Calculations on Pb₂HfSnO₆ (Pmm2, no. 25) (+1.6% [100] uniaxial strain) with GLLB-SC yield a computed smallest direct gap of 4.293 eV. With HSE06, we obtain for YLu₂ScO₆ (R3, no. 146) (+1% (112̄0) biaxial strain) a computed smallest direct gap of 5.894 eV. Calculations on 24R-silicon carbide (+2.4% (0001) biaxial strain) with GGA-PBE yield a computed smallest direct gap of 2.791 eV. As measured, unstrained SiC (3C, F-43m) has a smallest direct gap of 6.0 eV (298 K). With HSE06@PBE, we obtain for a sheet of BiSbS3 a computed smallest direct gap of 2.047 eV. With GW (G0W0 from PBEsol), we obtain for BAlN₂ (P3m1, no. 156) a computed smallest direct gap of 6.618 eV. With HSEsol, we obtain for β-tin nitride (P6₃/m, no. 176) (-3% (0001) biaxial strain) a computed smallest direct gap of 1.529 eV. Experimentally, unstrained Sn3N4 (γ, spinel, Fd-3m) has a band gap of 1.6 eV (direct, approximate). With GGA-PBE, we obtain for SnGe₄Te₅ (Cm, no. 8) (-1.2% (001) biaxial strain) a computed smallest direct gap of 0.464 eV. Calculations on a sheet of MoSTe (+2% uniaxial strain along a shortest lattice vector, other dimensions held) with HSE06@PBE yield a computed smallest direct gap of 1.743 eV. Calculations on Al₄PAs₃ (Amm2, no. 38) (sheared by +1.8% between the [001] and [010] axes) with GGA-PBEsol yield a computed smallest direct gap of 1.230 eV. With HSE03, we obtain for a nanosheet of SnPtTe₄ (strained +2.4% along both in-plane axes) a computed smallest direct gap of 0.840 eV. With GW (G0W0 from PBE), we obtain for fluorite-type MgF2 (Fm-3m) a computed smallest direct gap of 11.00 eV. As measured, MgF2 (P42/mnm) has a band gap of 12.0 eV. Calculations on SnSiO₄ (Cmmm, no. 65) (at the lattice parameters of GeSiO₄) with GW (G0W0 from PBE) yield a computed smallest direct gap of 6.727 eV. With GGA-PBEsol, we obtain for titanium dioxide (TiO₂) (Pnma, no. 62) a computed smallest direct gap of 3.285 eV. In the lab, TiO2 (anatase, I41/amd) shows a smallest direct gap of 3.5 eV. With RPBE+U, we obtain for sulvanite-type copper tantalum selenide (P4̄3m, no. 215) a computed smallest direct gap of 2.283 eV. With GGA-PBEsol, we obtain for a sheet of Hf2TiSe6 (remark: doubtful: the gap is so narrow that the bands may be crossed or inverted) a computed smallest direct gap of 0.046 eV. Calculations on InGaS2 (P-6m2) with HSE03 yield a computed smallest direct gap of 1.733 eV. With LDA, we obtain for Sc2In2YN5 (Imm2) a computed smallest direct gap of 0.906 eV. With GGA-PBE, we obtain for Pb₃SSe₂ (Immm, no. 71) a computed smallest direct gap of 0.440 eV. Calculations on a nanosheet of Sb₄Se₃Te₃ (uniaxial strain of +1.5% parallel to the shortest primitive vector) with HSE06@PBE yield a computed smallest direct gap of 1.212 eV. With r²SCAN, we obtain for a nanosheet of germanium selenide (GeSe) (remark: doubtful: it relaxed to a cell whose proportions differ from the given one's by over 8%) a computed smallest direct gap of 1.977 eV. With r²SCAN, we obtain for AlNO₄ (P6₃mc, no. 186) a computed smallest direct gap of 4.907 eV. Calculations on HfSnS₄ (P3m1, no. 156) with GLLB-SC yield a computed smallest direct gap of 2.853 eV. With rVV10, we obtain for Ge₂SSe (Pmn2₁, no. 31) (under an applied pressure of 1.5 GPa) a computed smallest direct gap of 1.074 eV. Experimentally, Ge2SSe (alloy, Pnma) at ambient pressure has a smallest direct gap of 1.38 eV (polarised absorption and photoreflectance). Calculations on Ge₃Si₃N₈ (Pm, no. 6) (-0.5% (100) biaxial strain) with GGA-PBEsol yield a computed smallest direct gap of 3.364 eV.